Simulation summary

PET-OMat-S (machine-learned potential) gives GaAl3N3Sb (Amm2) a V/N of 14.4 Å³ per atom.

PBEsol gives ScZrRhCu (#216) a V/N of 16.8 Å³ per atom.

GFN1-xTB (tight binding) predicts that Si2CGe (#31) has a V/N of 16.3 Å³ per atom.

r2SCAN gives La2Cu2GeSn (P-6m2) a V/N of 23.7 Å³ per atom.

PBEsol gives Mg2Cd3Te5 (R-3m) a V/N of 26.6 Å³ per atom.

LDA gives MgYAg2Si2 (#164) a V/N of 17.7 Å³ per atom.

PET-OMat-S (machine-learned potential) predicts that Mg3CdRh4Ge2 (Cm) has a V/N of 17.6 Å³ per atom.

r²SCAN-L gives Ti4RuCu3 (#99) a V/N of 14.5 Å³ per atom.

SevenNet-l3i5 (machine-learned potential) gives hexagonal NbB2 a V/N of 9.4 Å³ per atom.

BEEF-vdW gives Ba3La (#221) a V/N of 53.1 Å³ per atom.

GAM predicts that ordered Cs0.5Li0.5I (#129) (under uniaxial strain of -1.5% in the [001] direction) has a V/N of 44.7 Å³ per atom.

PBEsol gives In3Al2As3P2 (#160) a V/N of 24.9 Å³ per atom.

LDA gives MgVGe (#129) a V/N of 15.9 Å³ per atom.

PET-OMAD-S (machine-learned potential) predicts that GeSiC (#44) (under uniaxial strain of -3% in the [100] direction) has a V/N of 13.9 Å³ per atom.

r2SCAN gives SiCN2 (Pmn21) a V/N of 8.9 Å³ per atom.

rVV10 gives MoVSe4 (#187) a V/N of 21.2 Å³ per atom.

Experimentally, SnTe (Fm-3m) has a volume of 31.45 Å³/atom (diffraction). PET-MAD-S 1.6 (machine-learned potential) gives rock-salt SnTe (Fm-3m) a V/N of 32.6 Å³ per atom.

PBEsol predicts that ordered MgS0.5Te0.5 (#160) has a V/N of 27.5 Å³ per atom.

r²SCAN+SOC predicts that Ba2SrCaSb2 (P-4m2) has a V/N of 39.1 Å³ per atom.

PET-OMat-S (machine-learned potential) gives TaNb2CN2 (Amm2) a V/N of 11.2 Å³ per atom.

r²SCAN+D3(BJ)-ATM+SOC gives GaScIn2N4 (#139) (pressure: 8 GPa) a V/N of 11.1 Å³ per atom.

MACE-MPA-0 (machine-learned potential) gives Mg2Hg2ZnS5 (I-4m2) a V/N of 24.1 Å³ per atom.

PET-OMAD-S (machine-learned potential) gives K2Li2STe (#99) a V/N of 24.9 Å³ per atom.

r2SCAN predicts that RbNaCu2Se2 (P-3m1) has a V/N of 22.8 Å³ per atom.

PET-OMAD-S (machine-learned potential) gives In2Ga2As3Sb (#160) a V/N of 27.0 Å³ per atom.

vdW-DF predicts that Na2LiRhCl6 (R3) (+1.6% uniaxial strain along [0001]) has a V/N of 25.4 Å³ per atom.

When unstrained Bi2SeO5 (Aem2) is measured, the volume is 15.91 Å³/atom (293 K, diffraction). r²SCAN+D3(BJ) predicts that α-Bi2SeO5 (#39) (under uniaxial strain of +1.6% in the [001] direction) has a V/N of 15.9 Å³ per atom.

LDA gives SrNiTeO6 (#149) a V/N of 12.7 Å³ per atom.

PBEsol predicts that Ba2SrCu3O6 (#12) (under biaxial strain of +2.4% in the (100) plane) has a V/N of 14.6 Å³ per atom.

Stillinger-Weber (force field) predicts that Zn3SeTe2 (#44) has a V/N of 26.4 Å³ per atom.

r²SCAN+D3(BJ) gives NbW2S4Te2 (Cm) a V/N of 20.8 Å³ per atom.

HSE06 gives MgV2Se4 (#12) (remark: doubtful: a missing or small moment may come from starting with too little spin, or none) a V/N of 18.9 Å³ per atom.